Q: What does optB88-vdW give for face-centered cubic platinum?
A: The volume per atom is 15.8 Å^3/atom.
In the lab, Pt (Fm-3m) shows a volume of 15.09 Å³/atom (diffraction).